With HSE, we obtain for Cd<sub>2</sub>SnTe<sub>2</sub>Se<sub>2</sub> [P2] (external pressure of 6 GPa) a volume of 28.3 Å3/atom.

Calculations on Li3ClI2 [Imm2] (-0.75% biaxial strain in the (001) plane) with r2SCAN+D3(BJ) yield a theoretical band gap of 4.75 eV.

With rVV10, we obtain for Hf<sub>2</sub>VS<sub>3</sub>Te<sub>3</sub> [P3m1] (in the unit cell of Hf<sub>2</sub>NbS<sub>3</sub>Te<sub>3</sub>) an electronic DOS in a window of about ±0.2 eV centered on the Fermi energy of 0.471 states/eV per atom, a spin polarisation near the Fermi level of 51.41 % and a maximum local spin moment of 1.382 μ_B.

Calculations on Li<sub>2</sub>Au<sub>2</sub>SnPbO<sub>4</sub> [C2] with GGA-PBEsol yield an average electron effective mass of 0.38 m0.

Calculations on MoCu [Pmmn] with GGA-PBEsol yield a volume of 13.6 Å3/atom.

With optB88-vdW, we obtain for Ruddlesden–Popper cesium tetrachlorocadmate [I4/mmm] a volume of 33.5 Å3/atom. When Cs2CdCl4 (I4/mmm) is measured, the volume is 33.36 Å³/atom (diffraction).

With HSE, we obtain for CsKSe [P4<sub>2</sub>/mmc] a lowest zone-center optical phonon frequency (negative if imaginary) of 42.95 1/cm.

With r²SCAN, we obtain for Ni3In [Pm-3m] (+1% uniaxial strain along [110]) a volume of 12.7 Å3/atom.

With r²SCAN, we obtain for RbAg2RhF6 [R-3] (+1.6% biaxial strain in the (11-20) plane) (remark: without LO-TO splitting) an ω<sub>max</sub>(Γ) of 513 1/cm.

With HSE, we obtain for RbMgAgTe<sub>2</sub> [I-4m2] (in the unit cell of CsMgAgTe<sub>2</sub>) a theoretical minimum vertical band gap of 2.208 eV.

Calculations on In6P5N [C222] with r²SCAN (remark: without LO-TO splitting) yield an ω<sub>max</sub>(Γ) of 459 1/cm.

Calculations on SrPt2GeAl [I-4m2] with MS0 yield a volume of 19.7 Å3/atom.